DFT results

DFT-r2SCAN run on Mg2 O8 Zr3 [P63mc, hexagonal] finished: unit-cell parameter a = 6.374 angstrom, c-axis length = 9.268 angstrom
DFT-r2SCAN run on Si1 Ti1 [Cmmm, orthorhombic] finished: unit-cell parameter a = 3.637 angstrom, b lattice parameter = 4.165 angstrom, c-axis length = 3.800 angstrom
DFT-PBE run on Au1 Na1 O2 [C2/m, monoclinic] finished: unit-cell parameter a = 6.815 angstrom, b lattice parameter = 3.076 angstrom, c-axis length = 6.255 angstrom, calculated density = 7.314 g cm⁻³, avg. NN distance rNN = 2.150 angstrom, conventional unit cell angle β = 119.3 °
DFT-PBEsol run on rhombohedral KNbO3 [R3m] finished: unit-cell parameter a = 5.655 angstrom, c-axis length = 6.944 angstrom
DFT (LDA) run on Ga3AsSb2 [P3m1], Sn substituting for Sb (site 1 of 2), under +3% of biaxial strain in the (0001) plane ({111} on the underlying cubic axes), 1 in 8 finished: unit-cell parameter a = 4.308 angstrom, c-axis length = 10.13 angstrom, average of the 4 shortest interatomic distances from the doping site = 2.600 angstrom, relative change in volume per atom = 0.293 %
DFT-PBE run on Nb2 S5 [C2, monoclinic] finished: unit-cell parameter a = 10.35 angstrom, b lattice parameter = 6.636 angstrom, c-axis length = 7.270 angstrom, calculated density = 3.050 g cm⁻³, avg. NN distance rNN = 2.296 angstrom, conventional unit cell angle β = 131.0 °
DFT-r2SCAN run on Pb4 Se2 Sn1 Te3 [Cm, monoclinic] finished: unit-cell parameter a = 7.787 angstrom, b lattice parameter = 4.496 angstrom, c-axis length = 18.54 angstrom
DFT-PBEsol run on C1 N2 Zr3 [P-3m1, trigonal] finished: unit-cell parameter a = 3.254 angstrom, c-axis length = 7.943 angstrom
DFT-PBE run on Al1 N1 Zr2 [P63/mmc, hexagonal], tin on the aluminum site, substitution level 1/8 finished: unit-cell parameter a = 3.254 angstrom, c-axis length = 14.48 angstrom, average of the 12 shortest interatomic distances from the doping site = 3.139 angstrom, relative change in volume per atom = 0.608 %
DFT-PBE run on Heusler FeCo2Ge [Fm-3m] finished: unit-cell parameter a = 5.737 angstrom [expt.: a = 5.738 Å (298 K)]
DFT-PBE run on Nb1 W2 [I4/mmm, tetragonal] finished: unit-cell parameter a = 3.215 angstrom, c-axis length = 9.694 angstrom, calculated density = 15.27 g cm⁻³, avg. NN distance rNN = 2.770 angstrom, shortest nearest-neighbor distance = 2.751 angstrom
PBE+D3(BJ) run on Mo1 Nb1 S2 Se2 [P-6m2, hexagonal], bismuth on the selenium site, substitution level 1/8 finished: unit-cell parameter a = 3.231 angstrom, c-axis length = 12.83 angstrom, average of the 3 shortest interatomic distances from the doping site = 3.038 angstrom, relative change in volume per atom = 1.085 %
DFT-PBE run on B2 HfCo [Pm-3m, cubic] finished: unit-cell parameter a = 3.161 angstrom, calculated density = 12.48 g cm⁻³, avg. NN distance rNN = 2.738 angstrom, shortest nearest-neighbor distance = 2.738 angstrom [expt.: a = 3.164 Å (diffraction)]
DFT-PBEsol run on Ta1 Te4 [P4/mcc, tetragonal] finished: unit-cell parameter a = 6.489 angstrom, c-axis length = 6.771 angstrom, calculated density = 8.053 g cm⁻³, avg. NN distance rNN = 2.861 angstrom, shortest nearest-neighbor distance = 2.861 angstrom [expt.: a = 6.51, c = 6.81 Å (powder X-ray diffraction)]
DFT (LDA) run on In1 N1 finished: unit-cell parameter a = 3.503 angstrom, c-axis length = 5.664 angstrom [expt.: a = 3.544 Å (wurtzite, 300 K)]
DFT-PBEsol run on GaS, Pb substituting for Ga in a sheet, 1 in 18 finished: unit-cell parameter a = 3.603 angstrom, thickness d from the bottommost to the topmost atom = 4.917 angstrom, average of the 4 shortest interatomic distances from the doping site = 2.691 angstrom, relative change in area per atom = 2.002 %
DFT-PBE run on Al1 Bi1 Ga1 Sb1 [P3m1, trigonal], zinc on the gallium site, +0.75% biaxial strain in the (0001) plane (indexed on the ordered cell), 1 in 9 finished: unit-cell parameter a = 4.494 angstrom, c-axis length = 7.333 angstrom, average of the 4 shortest interatomic distances from the doping site = 2.713 angstrom, relative change in volume per atom = -0.044 %
DFT-PBE run on Cd6 Mg2 S3 Se5 [Cm, monoclinic] finished: unit-cell parameter a = 28.78 angstrom, b lattice parameter = 4.285 angstrom, c-axis length = 7.422 angstrom, calculated density = 4.559 g cm⁻³, avg. NN distance rNN = 2.578 angstrom, conventional unit cell angle β = 104.9 °
DFT-PBEsol run on BiRu2AsO6 [R3], Mg substituting for As, 1 in 4 finished: unit-cell parameter a = 5.574 angstrom, c-axis length = 12.78 angstrom, average of the 3 shortest interatomic distances from the doping site = 2.158 angstrom, relative change in volume per atom = -0.719 %
DFT-PBEsol run on MoSe2, Fe substituting for Mo in a sheet, under +0.5% of biaxial strain in its plane, 1 in 12 finished: unit-cell parameter a = 3.283 angstrom, thickness d from the bottommost to the topmost atom = 3.335 angstrom, average of the 6 shortest interatomic distances from the doping site = 2.399 angstrom, relative change in area per atom = 0.000 %
DFT-PBEsol run on Li1 Sb1 Te2 [P-3m1, trigonal] finished: unit-cell parameter a = 4.265 angstrom, c-axis length = 6.970 angstrom, calculated density = 5.806 g cm⁻³, avg. NN distance rNN = 2.992 angstrom, shortest nearest-neighbor distance = 2.967 angstrom
PBE+D3(BJ) run on Se4 Sn1 Ti1 [P-3m1, trigonal], bismuth on the selenium site (next to 3 Sn), dopant: Bi, 6.25% finished: unit-cell parameter a = 3.656 angstrom, c-axis length = 12.09 angstrom, average of the 3 shortest interatomic distances from the doping site = 3.081 angstrom, relative change in volume per atom = 0.994 %
DFT-PBEsol run on GeSc2Se2Te2 [Imm2] finished: unit-cell parameter a = 5.600 angstrom, b lattice parameter = 5.691 angstrom, c-axis length = 11.14 angstrom, calculated density = 5.384 g cm⁻³, avg. NN distance rNN = 2.695 angstrom, shortest nearest-neighbor distance = 2.604 angstrom
DFT-PBEsol run on Li7 Mg1 [P-6m2, hexagonal] finished: unit-cell parameter a = 6.093 angstrom, c-axis length = 5.004 angstrom
DFT-PBEsol run on Hg3 Se2 Te5 Zn4 [Cm, monoclinic], aluminum on the zinc site (site 4 of 4), substitution level 1/12 finished: unit-cell parameter a = 7.561 angstrom, b lattice parameter = 4.365 angstrom, c-axis length = 25.09 angstrom, average of the 4 shortest interatomic distances from the doping site = 2.663 angstrom, relative change in volume per atom = 1.224 %
DFT-PBEsol run on CuAl7 [C2/m], under -3.6% of biaxial strain in the (001) plane ({111} on the underlying cubic axes) finished: unit-cell parameter a = 9.349 angstrom, b lattice parameter = 5.420 angstrom, c-axis length = 4.948 angstrom
DFT-PBE run on chalcopyrite BeSiN2 [I-42d] finished: unit-cell parameter a = 4.087 angstrom, c-axis length = 8.191 angstrom, calculated density = 3.161 g cm⁻³, avg. NN distance rNN = 1.766 angstrom, shortest nearest-neighbor distance = 1.761 angstrom [expt.: BeSiN2 (wurtzite, P63mc): density 3.24 g/cm³ (calculated from lattice parameters, X-ray)]
DFT-PBE run on B4 N3 P1 [Cm, monoclinic], carbon on the nitrogen site (site 2 of 3), substitution level 1/12 finished: unit-cell parameter a = 9.168 angstrom, b lattice parameter = 2.687 angstrom, c-axis length = 4.844 angstrom, average of the 4 shortest interatomic distances from the doping site = 1.635 angstrom, relative change in volume per atom = 0.038 %
DFT-PBE run on Hg6 Se1 Te6 Zn1 [R3m, rhombohedral] finished: unit-cell parameter a = 4.624 angstrom, c-axis length = 79.24 angstrom
DFT-r2SCAN run on In1 O7 Sc1 Si2 [C2, monoclinic] finished: unit-cell parameter a = 6.591 angstrom, b lattice parameter = 8.567 angstrom, c-axis length = 4.700 angstrom
DFT-PBEsol run on Cu5 Mg3 [C222, orthorhombic] finished: unit-cell parameter a = 5.282 angstrom, b lattice parameter = 7.897 angstrom, c-axis length = 5.324 angstrom
DFT-PBEsol run on Ba3 In2 O6 [I4/mmm, tetragonal] finished: unit-cell parameter a = 4.188 angstrom, c-axis length = 21.42 angstrom, calculated density = 6.519 g cm⁻³, avg. NN distance rNN = 2.241 angstrom, shortest nearest-neighbor distance = 2.081 angstrom [expt.: a = 4.187, c = 21.704 Å (diffraction)]